Simulation summary

We ran LDA against the same mixture on Si7B6O23 in Ima2 (compare: mixture) and found that its ΔE_LDA vs. competing-phase mixture is 53 meV atom⁻¹. We ran DFT (PBE) on LaCo2Sb2 in P4/nmm and found that its volume is 20.1 Å³ per atom. When Sr2InNbO6 in P21/c is calculated with DFT (r2SCAN), the volume is 13.4 Å³ per atom. In the lab, it shows a volume of 13.36 Å³/atom (diffraction). We ran hybrid DFT (HSE06) on Ag2InGaS4 in I-4 and found that its calculated E_gap is 1.86 eV. When LiNbO3-type FeScO3 is calculated with r2SCAN+rVV10, the crystallographic density Dx is 4.60 g/cm^3, the decomposition energy ΔEd (compound minus competing phases) is 36 meV atom⁻¹ and the energy of cohesion is 6.32 eV/atom. When MnP-type ZrTe in Pnma is calculated with DFT (PBE), the G is 46 GPa and the modulus of elasticity in tension is 117 GPa. When BaAg2TiS4 in I-42m is calculated with DFT (r2SCAN), the calculated minimum direct band gap is 0.75 eV. When C40 chromium disilicide in P6222 is calculated with DFT (PBE), the calculated E_gap is 0.35 eV. Measurements on CrSi2 (P6222) find a band gap of 0.3 eV (300 K). We ran r2SCAN+U on magnesium chromite (MgCr2O4) in Cmcm and found that its crystallographic density Dx is 4.87 g/cm^3 and its decomposition energy ΔEd (compound minus competing phases) is 97 meV atom⁻¹. In experiments on MgCr2O4 (magnesiochromite (spinel), Fd-3m), the density is 4.39 g/cm³. We ran PBEsol+DMFT at 600 K with a fixed double counting, paramagnetic on Co2ZrGe in P63/mmc (double counting: fixed, kelvin: 600) and found that its paramagnetic DMFT band gap is 0.0 eV, its m*/m_band (DMFT) is 1.4, its DMFT Sommerfeld coefficient Cel/T per formula unit is 12.0 mJ/(mol K²), its largest persistent on-site moment along one axis in the paramagnetic DMFT solution is 0.3 Bohr magnetons and its max. local √⟨m_z²⟩ (DMFT) is 1.44 Bohr magnetons. When YAcSeS2 in Pnma is calculated with r2SCAN+D4, the magnetization M is 0.00 μB per atom. When CoRh3C in Pm-3m is calculated with DFT (r2SCAN), the E_form is 0.22 eV/atom. We ran hybrid DFT (HSE06) on KNaCu2O4 in P2/m and found that its calculated E_gap is 2.34 eV. We ran r2SCAN+U+rVV10 on MnPO4·6H2O in Cc (remark: the magnetic order is undecided) and found that its magnetization M is 0.17 μB per atom. We ran DFT (r2SCAN) on YRh2GeSi in P4/nmm and found that its magnetization M is 0.00 μB per atom. When Sr2CrRuO6 in R-3 (double counting: following, kelvin: 600) is calculated with PBEsol+DMFT at 600 K, the magnetic-ion character at the poorer band edge in DMFT, set to 0 if gapless or if a wide band determines the gap is 33 %.